{"formula": "Ga2TeSe", "sg": "P3m1", "case": "sheet, 1 layer", "xc": "PBE0@PBE", "calculated band gap [eV]": 2.6, "expt.": "GaTe0.5Se0.5 (alloy, monoclinic, C2/m): band gap = 1.8 eV (nanostructure, photoluminescence)"}
{"formula": "beta-magnesium chloride", "sg": "P-3m1", "case": "neutral Mg vacancy defect, 27-atom cell, Cl-rich", "xc": "rev-vdW-DF2", "defect formation enthalpy ΔH_f [eV]": 1.7}
{"formula": "LiC6", "sg": "P6/mmm", "case": "neutral interstitial O atom, 42-atom cell", "xc": "DFT (PBE)", "remark": "doubtful", "D(E) averaged from about 0.4 eV below to about 0.4 eV above E_F [states/eV per atom]": 0.144}
{"formula": "NaCuO2 (sodium cuprate(III))", "sg": "C2/m", "case": "(010) facet, 4.2 Å film", "xc": "r2SCAN meta-GGA", "E_vac − E_VBM [eV]": 4.9}
{"formula": "ZrTi3Si4", "sg": "Cmc21", "case": "neutral Si vacancy (site 2 of 3), 32-atom cell, from the pure elements", "xc": "PET-OMat-S (machine-learned potential)", "defect formation enthalpy ΔH_f [eV]": 2.5}
{"formula": "orthorhombic germanium selenide", "case": "sheet, 1 layer", "xc": "HSE06@PBE", "CBM depth below vacuum [eV]": 3.2, "expt.": "GeSe (Pnma): electron affinity = 4.27 eV (ionisation energy less the band gap)"}
{"formula": "BaCuNiAs2 (100)", "sg": "I-4m2", "case": "4.2 Å film", "xc": "DFT (PBE)", "D(E) averaged from about 0.2 eV below to about 0.2 eV above E_F [states/eV per atom]": 0.590}
{"formula": "K3LiNb4O12", "sg": "R3m", "xc": "MACE-MPA-0 (machine-learned potential)", "atomic volume [Å3/atom]": 14}
{"formula": "InGa2As3", "sg": "Pm", "case": "neutral As antisite on the Ga site (site 1 of 4), 24-atom cell, from the pure elements", "xc": "DFT (PBEsol)", "defect formation enthalpy ΔH_f [eV]": 1.7}
{"formula": "EuGe2-type barium disilicide (11-20)", "case": "4.0 Å film", "xc": "DFT (PBEsol)", "surface energy σ [J m-2]": 0.7}
{"formula": "BaMoS4", "sg": "I41/a", "xc": "r2SCAN meta-GGA", "cell parameter a [Å]": 6.486, "c [Å]": 16.33, "D_calc [g/cm^3]": 3.497, "mean nearest-neighbour (NN) spacing [Å]": 2.364, "closest atom–atom distance [Å]": 2.188}
{"formula": "PbCdTe2 (10-10)", "sg": "R-3m", "case": "6.5 Å film", "xc": "DFT (PBE)", "E_vac − E_VBM [eV]": 4.7}
{"formula": "Ti2NbAl9", "sg": "C2/m", "case": "neutral Nb-on-Ti antisite, 36-atom cell", "xc": "DFT (PBEsol)", "avg. 1NN radial relaxation around the defect (+ outward, − inward) [Å]": 0.011, "maximum change in position of a host atom [Å]": 0.018}
{"formula": "15R-zinc sulfide", "sg": "R3m", "case": "Au-on-Zn substitution (site 4 of 5), 20% Au", "xc": "DFT (PBEsol)", "remark": "doubtful", "net spin magnetization integrated over the cell [μ_B]": 0.143, "largest local magnetic moment (spin contribution) [μ_B]": 0.052}
{"formula": "WMoN2", "sg": "Imm2", "xc": "DFT-LDA", "remark": "doubtful: it includes the strain energy of another functional's geometry", "E_form [eV per atom]": -0.8}
{"formula": "cubic scandium nitride (001)", "case": "4.5 Å film", "xc": "PW91", "E_vac − E_VBM [eV]": 3.1}
{"formula": "thenardite (sodium sulfate)", "case": "(010) facet, 11.9 Å film", "xc": "WC", "remark": "doubtful: it includes the strain energy of another functional's geometry", "surface energy σ [J m-2]": 0.5}
{"formula": "FeCo2Ni", "sg": "R3m", "xc": "revPBE", "net spin moment [μ_B/atom]": 1.6}
{"formula": "cubic cadmium sulfide", "sg": "F-43m", "case": "Mg-on-Cd substitution, 1 in 16", "xc": "PBEsol+D3", "calculated largest E_g near the Fermi energy [eV]": 1.316, "calculated gap between the highest occupied and lowest unoccupied levels [eV]": 1.316, "expt.": "undoped CdS (sphalerite, F-43m): band gap = 2.42 eV (298 K)"}
{"formula": "Ga3AsN2", "sg": "Cmc2_1", "xc": "PET-OMat-S (machine-learned potential)", "E_form [eV per atom]": -0.3}
{"formula": "NbWS4", "sg": "C2/m", "case": "sheet, 1 layer", "xc": "PET-OMat-S (machine-learned potential)", "remark": "doubtful: it includes the strain energy of another functional's geometry", "E_form [eV per atom]": -0.9}
{"formula": "NaCl-type calcium selenide (001)", "case": "5.9 Å film", "xc": "HSE06@PBE", "calculated band gap [eV]": 3.6, "expt.": "bulk CaSe (NaCl type, Fm-3m): band gap = 3.85 eV (single crystal, 2 K, indirect, X conduction band to Gamma valence band)"}
{"formula": "stishovite (SiO2)", "sg": "P42/mnm", "case": "(001) surface, 5.4 Å film", "xc": "PW91", "E_vac − E_VBM [eV]": 7.9, "expt.": "SiO2 (amorphous): ionisation energy = 9.4 eV"}
{"formula": "antiperovskite Sc3AlC", "case": "neutral Al antisite on the C site, 40-atom cell, from the pure elements", "xc": "DFT (PBE)", "defect formation enthalpy ΔH_f [eV]": 6.2}
{"formula": "SrSnS3", "sg": "Pnma", "xc": "DFT (PBEsol)", "atomic volume [Å3/atom]": 22}
{"formula": "ScGaN2", "sg": "C2/m", "xc": "DFT (PBE)", "D_calc [g/cm^3]": 5.511, "mean nearest-neighbour (NN) spacing [Å]": 2.155, "cell parameter a [Å]": 10.33, "unit-cell edge length b [Å]": 3.120, "c [Å]": 5.401, "angle between the a and c axes of the conventional cell [°]": 98.89}
{"formula": "CuPt-ordered InGaAs2 (11-20)", "case": "4.2 Å film", "xc": "HSEsol", "calculated minimum direct band gap [eV]": 2.364, "expt.": "bulk Ga0.5In0.5As (alloy, F-43m): band gap = 0.81 eV"}
{"formula": "ScAlB2N4", "sg": "Pm", "xc": "PET-MAD-S 1.6+D3(BJ) (machine-learned potential)", "G_H [GPa]": 106.7, "E_Hill [GPa]": 275.1, "largest normal-mode wavenumber at the simulation cell's Brillouin-zone center [1/cm]": 1091}
{"formula": "Cu3Al (100)", "sg": "Pmmn", "case": "8.5 Å film", "xc": "DFT (PBE)", "mean nearest-neighbour (NN) spacing [Å]": 2.582, "slab thickness d between the centres of the outermost atoms [Å]": 6.498, "closest atom–atom distance [Å]": 2.572}
{"formula": "ZrHfCN", "sg": "R3m", "case": "W substituting for Zr, 25% W", "xc": "DFT (PBE)", "cell parameter a [Å]": 3.238, "c [Å]": 15.94, "⟨d_NN⟩ (dopant site, 6-fold coordination) [Å]": 2.275, "volumetric strain based on volume per atom [%]": -2.515}
{"formula": "PbSnSSe", "sg": "Pmm2", "case": "Bi-on-Se substitution, 1 in 8", "xc": "DFT (PBEsol)", "remark": "doubtful: it includes the strain energy of another functional's geometry", "substitutional energy [eV]": 1.7}
{"formula": "Ba3P4", "sg": "Cc", "case": "Y-on-Ba substitution (site 2 of 2), 1 in 12", "xc": "DFT (PBE)", "substitutional energy [eV]": 0.5}